DFT results

According to r2SCAN+rVV10, CdP2 (space group Pna21) has a computed bandgap of 1.6 eV. Experiment gives CdP2 (P43212) a band gap of 2.02 eV (single crystal, 293 K).
At the r2SCAN+rVV10 with HSE06 band edges level, the P63/mcm Nb5N6(10-12)/P41212 SiO2(100) interface (remark: this method failed a lab check: a barrier's change between two metals on one substrate) shows a barrier height Φ_Bn of 1.93 eV and a barrier height Φ_Bp of 5.63 eV.
According to r2SCAN, Ni8SiP2 (space group Immm) has a rigidity modulus of 78 GPa and an E of 208 GPa.
At the r2SCAN+rVV10 level, In(101) on Ta2O5(110) (B-type pentoxide structure) (remark: this method failed a lab check: a work of adhesion's change between two substrates) shows a work of separation (WoS) of 0.700 J/m², a work of adhesion (limited to the metal's work of cohesion) of 0.702 J/m² and a θ_c of 68.9 degrees.